{"formula": "spinel Co2SiO4", "case": "magnetic moments reversed on every other (001) plane", "xc": "PBE", "volume [Å³/atom]": 9.7, "experimental value": "Co2SiO4 (Pnma): volume 10.56 Å³/atom (300 K, diffraction)"}